anti-Ruddlesden-Popper Ca₄Sb₂O (I4/mmm, tetragonal), biaxially strained by +1.6% in the (001) plane by PBE → hole effective mass mh* harmonically averaged over directions 0.304 m_0
SrAuAs (P6₃/mmc, hexagonal), biaxially strained by +1.5% in the (101̄0) plane by r²SCAN (remark: without LO-TO splitting) → highest phonon wavenumber at q = 0 (without LO–TO splitting) 154 1/cm
Cu6TaNbTe8 (P-42m) by PET-MAD-S 1.6 (machine-learned potential) (remark: without LO-TO splitting) → highest phonon wavenumber at q = 0 (without LO–TO splitting) 260 1/cm
Ge3Si (P3m1) by PBEsol → lattice parameter along the a axis 3.960 angstrom, lattice parameter c 13.05 angstrom, density 4.609 g/cm3, mean nearest-neighbour distance 2.425 angstrom, shortest Ge–neighbor distance in the first coordination shell 2.416 angstrom, d_max from Ge to its first coordination shell 2.470 angstrom
InSc₄Al₂N₇ (I4mm, tetragonal) by PET-MAD-S 1.6 (machine-learned potential) → frequency of the lowest Γ-point optical mode (negative values denote imaginary frequencies) -135.6 1/cm
L10 NiFe, biaxially strained by -0.75% in the (001) plane by PBEsol → density of states within about 0.2 eV of the Fermi energy 0.631 states/eV per atom, avg. Fermi velocity vF 4.629 10⁵ m/s, spin polarization P close to the Fermi level -27.83 %, maximum spin magnetic moment on a single atom 2.534 μB, E_strained − E_unstrained 1.386 meV/atom, mean in-plane normal stress in the tension-positive convention -2.103 GPa [lab value: unstrained Fe0.5Ni0.5 (alloy, Fm-3m): ordered moment 2.54 μB (single crystal, for Fe, 300 K, disordered, neutron scattering)]
MgPb₂TeO₆ (Fm3̄m, cubic), biaxially strained by -0.75% in the (001) plane by r²SCAN → calculated band gap 3.37 eV
Ti₃Ta₂Rh₄Cu (P4mm, tetragonal) by PBEsol → formation enthalpy -0.49 eV/atom
Ni₃Ru (R3̄m, rhombohedral) by PBE → frequency of the lowest Γ-point optical mode (negative values denote imaginary frequencies) 98.30 1/cm
WV3Si2Ge2 (Pm) by r²SCAN → lattice parameter along the a axis 4.817 angstrom, b lattice parameter 3.064 angstrom, lattice parameter c 7.633 angstrom, density 7.932 g/cm3, mean nearest-neighbour distance 2.521 angstrom, lattice angle β of the conventional cell 90.19 °
HfZr3O8 (P-4m2), +1.6% biaxial strain in the (110) plane by revPBE → calculated min. direct gap 4.148 eV
Pb5CdTe6 (C2/m), +3% uniaxial strain along [010] by PBE → d_max from Cd to its first coordination shell 3.169 angstrom, average strain perpendicular to the loading direction -0.923 %
TaVS₅ (Pmm2, orthorhombic), under an applied pressure of 3 GPa by LDA → density of states within about 0.4 eV of the Fermi energy 0.601 states/eV per atom, spin polarization P close to the Fermi level 1.80 %, maximum spin magnetic moment on a single atom 0.140 μB
SnIn₂S₂Te₂ (I4̄m2, tetragonal), lattice parameters set to SnBi₂S₂Te₂ values by PBE → calculated band gap 0.00 eV
Pb₄SnSe₅ (R3̄m, rhombohedral), biaxially strained by +0.5% in the (0001) plane by GFN1-xTB (tight binding) → E_strained − E_unstrained 0.343 meV/atom, mean in-plane normal stress in the tension-positive convention 0.435 GPa
HfNb₃N₄ (R3̄m, rhombohedral), under an applied pressure of 6 GPa by PBEsol → density of states within about 0.2 eV of the Fermi energy 0.385 states/eV per atom
ordered SnS₀.₇₅Se₀.₂₅ (Cmmm, orthorhombic), lattice parameters set to Pb₄S₃Se values by PBEsol → mean nearest-neighbour distance 2.957 angstrom, average of the 6 shortest interatomic distances from the Sn site 2.976 angstrom
ordered Sc₀.₅In₀.₅N (C2/m, monoclinic), -2.25% (001) biaxial strain, out-of-plane dimension fixed by PBEsol → frequency of the lowest Γ-point optical mode (negative values denote imaginary frequencies) 139.3 1/cm
CoCu (P-6m2) by EAM (force field) → mean atomic volume 11.5 A^3/atom
indium(III) telluride, freestanding sheet by PBEsol → lattice parameter along the a axis 4.171 angstrom, mean nearest-neighbour distance 2.905 angstrom, thickness d from the bottommost to the topmost atom 7.000 angstrom, shortest Te–neighbor distance in the first coordination shell 2.853 angstrom, d_max from Te to its first coordination shell 3.112 angstrom
chromium germanium telluride, freestanding sheet, biaxial in-plane strain ε = -2.4% by r²SCAN → maximum spin magnetic moment on a single atom 2.939 μB
GePbCSn (P3m1, trigonal) by PBE → density of states within about 0.2 eV of the Fermi energy 0.550 states/eV per atom, avg. Fermi velocity vF 6.114 10⁵ m/s
TlGaSeTe (R3m, rhombohedral) by r2SCAN+D3(BJ) → formation enthalpy -0.29 eV/atom
WMoS2Se2 (P3m1), +2.4% biaxial strain in the (0001) plane, other dimensions held by GFN1-xTB (tight binding) → frequency of the lowest Γ-point optical mode (negative values denote imaginary frequencies) 18.72 1/cm
ordered Sn₀.₂₅Ge₀.₂₅Si₀.₅O₂ (Cmm2, orthorhombic) by AM05 → hole effective mass mh* harmonically averaged over directions 1.417 m_0
zinc-blende gallium phosphide by HSEsol → calculated min. direct gap 2.723 eV [lab value: smallest direct gap 2.9 eV (0 K)]
ordered PbZr₀.₅Ti₀.₅O₃ (P4/mmm, tetragonal) by AM05 → CBM effective mass 0.76 m_0
NaLaSn₂O₆ (P4/mmm, tetragonal) by PBEsol → mean atomic volume 13.2 A^3/atom
GdCo3B2 (P6/mmm), +1.5% uniaxial strain along [0001] by SevenNet-l3i5 (machine-learned potential) → mean atomic volume 11.1 A^3/atom [lab value: unstrained GdCo3B2 (P6/mmm): volume 11.15 Å³/atom (diffraction)]
AuSbTe₂ (R3m, rhombohedral), -4.5% (112̄0) biaxial strain, out-of-plane dimension fixed by PBE+D3 → calculated band gap 0.00 eV
tetragonal Ba122 by PBEsol (remark: doubtful) → density of states within about 0.2 eV of the Fermi energy 0.662 states/eV per atom
ordered Sn₀.₅Ge₀.₂₅Si₀.₂₅O₂ (P2/m, monoclinic), biaxially strained by -2% in the (001) plane by rigid-ion Morse (force field) → E_strained − E_unstrained 10.81 meV/atom, mean in-plane normal stress in the tension-positive convention -8.506 GPa